Computed values

compound & symmetry & case & theory & remark & result & experiment \\
\hline
Sr2CuO2I & R-3m & -1.6% biaxial strain in the (0001) plane & PBEsol & - & volume 23 Å³/atom & - \\
Ti4AsSb2Bi & P2/m, no. 10 & - & HSE06 & - & calculated band gap 0.0 eV & - \\
C18H4Cl4As4S4 & P-1, no. 2 & - & HSE06+D3(BJ) & - & electron effective mass 2.84 m_e & - \\
BaSrMgLaTe4 & P2/m & - & HISS & - & volume 35 Å³/atom & - \\
GaCo4Mg3 & P4/mmm, no. 123 & cell parameters taken from Mg3Rh4Ga & LDA & - & magnetic moment 0.2 μB/atom & - \\
Sn2W & Fddd, no. 70 & - & r²SCAN & - & shear modulus (Hill average) 80.00 GPa; Young's modulus (Hill average) 200.8 GPa; Poisson's ratio (Hill average) 0.255; longitudinal speed of sound in a polycrystal 4.666 km/s; transverse speed of sound in a polycrystal 2.677 km/s; elastic Debye temperature 321.5 K & - \\
Cr2V2C3 & C2/m, no. 12 & (001)-plane biaxial strain: +0.5% & MACE-MPA-0 (machine-learned potential) & - & volume 10 Å³/atom & - \\
Gd2NiAl4Si2 & I4/mmm & - & MACE-MPA-0 (machine-learned potential) & without LO-TO splitting & highest zone-center phonon 352 cm-1 & - \\
MoW2Se3STe2 & P1, no. 1 & ordered P1 structure with 46% unlike-atom pairs & rev-vdW-DF2 & - & electron effective mass 0.59 m_e & - \\
WSi2 & Pnma & - & r²SCAN & - & volume 14 Å³/atom & WSi2 (I4/mmm): volume = 13.48 Å³/atom (diffraction) \\
NbTiMoS6 & P3m1 & -1% biaxial strain in the (0001) plane & r2SCAN+rVV10 & doubtful: the average over energy may be far from the value at the Fermi level itself, and can even change the other way & density of states within about 0.2 eV of the Fermi level 0.435 states/eV per atom & - \\
BiMnO3 (bismuth manganite) & R3, no. 146 & - & vdW-DF-C09 & not the ground state & magnetic moment 0.2 μB/atom & BiMnO3 (monoclinic distorted perovskite, C2/c): saturation moment per atom = 0.784 μB (magnetization) \\
CaH2S2 & P-3m1, no. 164 & - & rVV10 & - & shear modulus (Hill average) 10.38 GPa; Young's modulus (Hill average) 26.78 GPa; elastic constant C11 43.54 GPa; elastic constant C12 23.69 GPa; elastic constant C13 10.65 GPa & - \\
ordered Zr0.5Ti0.5Se1.5Te0.5 & Cm, no. 8 & external pressure of 4.5 GPa & r2SCAN+rVV10 & - & lattice constant a 13.45 Å; lattice constant b 3.641 Å; lattice constant c 6.324 Å; density 6.095 g/cm³; mean distance to the nearest neighbour 2.596 Å; shortest distance from Se to its first shell of neighbours 2.533 Å & - \\
C5H10N2O6 & P21, no. 4 & external pressure of 6 GPa & r2SCAN+D3(BJ) & - & lattice constant a 5.833 Å; lattice constant b 6.456 Å; lattice constant c 8.785 Å; density 1.954 g/cm³; mean distance to the nearest neighbour 1.089 Å; shortest distance from O to its first shell of neighbours 0.999 Å & C5H10N2O6 (P21): a = 6.641, b = 6.916, c = 9.05 Å (80 K, X-ray diffraction, on the paper's own axes) \\
ordered Ba0.25Sr0.5Ca0.25S & Cmmm, no. 65 & (001)-plane biaxial strain: -2% & HSE06 & - & calculated band gap 3.1 eV & - \\
Pd2PtGe4 & R-3m, no. 166 & - & PBEsol+DMFT & - & largest lasting moment of a d shell in the paramagnet 0.018 μB; largest instantaneous moment of a d shell 0.785 μB; mass enhancement of the quasiparticles 1.009 & - \\
Fe3Ge & Pm-3m & - & r²SCAN & - & density of states within about 0.2 eV of the Fermi level 0.395 states/eV per atom; mean Fermi velocity 5.297 10⁵ m/s; spin polarisation near the Fermi level 7.28 %; largest spin moment on one atom 2.710 μB & ordered moment = 2.2 μB (for Fe, magnetization and Mossbauer spectroscopy) \\
BiBr3 (bismuth tribromide) & P21/c, no. 14 & under uniaxial strain of +0.5% in the [010] direction & rev-vdW-DF2 & doubtful & hole mass (harmonic mean over directions) 2.793 m_e & - \\
Na2Se (sodium selenide) & Cmcm, no. 63 & cell parameters taken from Ag2Se & HSE12s & - & calculated smallest direct gap 2.729 eV & - \\
Hf3As4 & C2/m, no. 12 & - & PET-MAD-S 1.6 (machine-learned potential) & - & formation energy -1.0 eV/atom & - \\
AuW2 & I4/mmm, no. 139 & - & RPA@r2SCAN & - & formation energy 0.5 eV/atom & - \\
CrMn3Ni2 & Amm2 & +0.8% biaxial strain in the (001) plane & r²SCAN & - & longest distance from Mn to its first shell of neighbours 2.522 Å; strain normal to the (001) plane -0.726 % & - \\
Ca4Sb2S & I-42d, no. 122 & (001)-plane biaxial strain: +1% & SevenNet-0 (machine-learned potential) & - & volume 29 Å³/atom & - \\